First-principles data

## AuCdPb8 (C222), lattice fixed to that of AuCdIn8
r²SCAN results
remark: doubtful
density of states within about 0.2 eV of the Fermi energy: 0.299 states/eV per atom

## HfNbN2 (P-6m2), uniaxially strained by +2% along [11-20]
r²SCAN results
density of states within about 0.2 eV of the Fermi energy: 0.354 states/eV per atom
avg. Fermi velocity vF: 4.560 10⁵ m/s
energy difference ΔE with respect to the unstrained lattice: 6.332 meV/atom
stress along the uniaxial loading direction (positive for tension): 8.976 GPa

## SrCr2As2 (I4/mmm), uniaxially strained by +1.2% along [001]
BLYP results
density of states within about 0.2 eV of the Fermi energy: 0.686 states/eV per atom
largest on-site spin moment: 2.443 μ_B
measured: unstrained SrCr2As2 (I4/mmm): ordered moment = 1.9 μB (polycrystal, for Cr, 12 K, neutron powder diffraction)

## CSi9 (I-4m2)
LDA results
remark: doubtful
density of states within about 0.2 eV of the Fermi energy: 0.045 states/eV per atom